Simulation summary

Compound, Method, Vibrationally corrected r²SCAN volume at room temperature [A^3/atom], experimental value
cubic tantalum(IV) carbide, "r²SCAN, at 300 K with vibrations", 11.20, volume = 11.04 Å³/atom (diffraction)